DFT results

Crystal  Space group  Case  Method  Result  lab value
InCdTeSe  P4/mmm  uniaxial [110] strain of +4.5%  DFT-PBEsol  mean transverse strain ε_trans -0.855 %  -
NaTi2O3  P-3m1  -3.6% uniaxial strain along [11-20], other dimensions held  DFT (LDA)  D(E) averaged from about 0.2 eV below to about 0.2 eV above EF 0.311 states/eV per atom  -
cubic InN  -  -1% (001) biaxial strain  HSEsol  computed bandgap energy 0.47 eV  unstrained InN (zincblende, F-43m): band gap 0.61 eV (direct)
CrN  I4/mmm  -1.5% biaxial strain in the (001) plane  DFT-PBEsol  computed bandgap energy 0.00 eV  -
CuCr4FeS8  F-43m  -  revPBE  D(E) averaged from about 0.4 eV below to about 0.4 eV above EF 0.304 states/eV per atom; spin polarisation of the electronic states near the Fermi level 76.24 %; largest on-site spin moment 2.909 μ_B  ordered moment 3.06 μB (powder, for Fe, neutron diffraction)
MgSnGe₂N₄  Cm  -  MACE-MPA-0+D3(BJ) (machine-learned potential)  lowest q = 0 optical phonon frequency ν_opt (minus sign if imaginary) -110.0 cm-1  -
Mg2LaTaN4  I-4m2  -  DFT-PBEsol  orientationally averaged effective hole mass (harmonic average) 0.568 m0  -
AlInP₂  P-4m2  -  DFT-PBE  orientationally averaged effective hole mass (harmonic average) 0.244 m0  -